Computed values

## PdAu2Sn2 (C2/c)
PBEsol results
lowest q = 0 optical phonon frequency ν_opt (minus sign if imaginary): 38.11 cm-1

## Ca2Ni2Ge, film with its surfaces parallel to the (100) planes, roughly 9 angstroms thick, using the ordered phase's crystallographic axes, outermost calcium atoms replaced by barium
HSE06 results
work function Φ: 1.92 eV

## MgGeAsP (I2_12_12_1)
MS2 results
atomic volume: 23.3 A^3/atom

## YScIn2N4 (010) (P2_1/m), film 8.3 angstroms in thickness
r2SCAN+SOC results
remark: doubtful: it includes the strain energy of another functional's geometry
γ_surf: 2.20 J m⁻²

## WMnRu2 (Fm-3m)
r2SCAN results
near-Fermi-level density of states (DOS, window half-width ≈ 0.4 eV): 0.352 states/eV per atom
electron spin polarization in an energy window around E_F: 32.85 %
highest spin moment of any atom: 3.844 μ_B

## Ag2Al2Se3Te (C2), Co substituting for Al, 12.5% Co
HSE06 results
computed largest spacing between adjacent energy levels near the Fermi level: 1.869 eV
computed energy gap between occupied and unoccupied states: 0.000 eV
net magnetic moment of the simulation cell (spin only): 2.005 μ_B
highest spin moment of any atom: 2.415 μ_B

## Ca3Pt2In3 (10-10) (P-62m), film 19.1 angstroms in thickness
HSE06 results
remark: doubtful
near-Fermi-level density of states (DOS, window half-width ≈ 0.2 eV): 0.464 states/eV per atom

## SrIn2N2 (P6_3/mmc)
BEEF-vdW results
directional harmonic mean hole mass ⟨1/m_h*⟩⁻¹: 0.115 m0

## Ca2Mn3NiAs4 (P-4m2)
r2SCAN results
a: 4.505 Å
length of lattice vector c: 9.536 Å
density: 5.176 g/cm³
mean nearest-neighbour (NN) spacing: 2.661 Å
mean bond length at the Mn site for 4-fold coordination: 2.508 Å

## VSe2 (P6_3/mmc), neutral vacant vanadium site (Va_V) (site 1 of 2), 36-atom cell, V-rich growth conditions
r2SCAN+D3(BJ)-ATM results
remark: doubtful: it includes the strain energy of another functional's geometry
defect formation energy: 4.45 eV

## PdAg4Zn5 (101) (P4/mmm), film 9.1 angstroms in thickness
mBEEF results
computed bandgap: 0.00 eV

## In7GaAs5Sb3 (Pm), neutral As-on-Sb antisite (As_Sb) (site 2 of 3), pure-element reservoirs, 32-atom supercell
optB88-vdW results
remark: doubtful: it includes the strain energy of another functional's geometry
defect formation energy: -0.40 eV

## perovskite CaPbO3 (100), film 8.9 angstroms in thickness
HISS results
electron affinity (EA): 5.15 eV

## Ba2IrO6 (Fm-3m), (111) surface, 14.0 Å film
mBEEF results
near-Fermi-level density of states (DOS, window half-width ≈ 0.2 eV): 0.748 states/eV per atom

## SrPdAuGa2 (Cmme), neutral vacant Pd site (Va_Pd), pure-element reservoirs, 30-atom supercell
r2SCAN results
defect formation energy: 1.48 eV

## Al8Ge (I4/mmm)
LDA results
remark: doubtful
near-Fermi-level density of states (DOS, window half-width ≈ 0.4 eV): 0.442 states/eV per atom

## YbCdSn (P-62m)
r2SCAN results
a: 7.595 Å
length of lattice vector c: 4.632 Å
density: 8.703 g/cm³
mean nearest-neighbour (NN) spacing: 3.017 Å
smallest interatomic separation: 2.899 Å
lab value: a = 7.594, c = 4.679 Å (hexagonal, 300 K, powder XRD)

## YInSe2 (R-3m), Hf at the Y position (Hf_Y), 1 out of 7
MACE-MPA-0 (machine-learned potential) results
energy of substitution: 1.72 eV

## AgHgF6 (P-1), neutral vacant F site (Va_F) (site 3 of 3), pure-element reservoirs, 32-atom supercell
HSE06 results
remark: doubtful: it includes the strain energy of another functional's geometry
defect formation energy: -0.46 eV

## ZrTiTe4 (P2/m), Li substituting for Ti, 1 in 4
rVV10 results
energy of substitution: 1.26 eV

## Mg9La16Y2 (C2/m), two dopants in close proximity
PET-MAD-S 1.6 (machine-learned potential) results
defect pairing energy (negative when pairing is favourable): 0.004 eV

## MnNb2Ge (Ama2)
PET-OMat-S (machine-learned potential) results
compression modulus: 174 GPa

## Ca2Ag4Sn3Ge (Amm2)
PET-OMat-S (machine-learned potential) results
atomic volume: 24.2 A^3/atom

## La2Ir, film with its surfaces parallel to the (10-10) planes, approximately 11 Å thick, with Lu on the outermost La sites
r2SCAN results
computed bandgap: 0.00 eV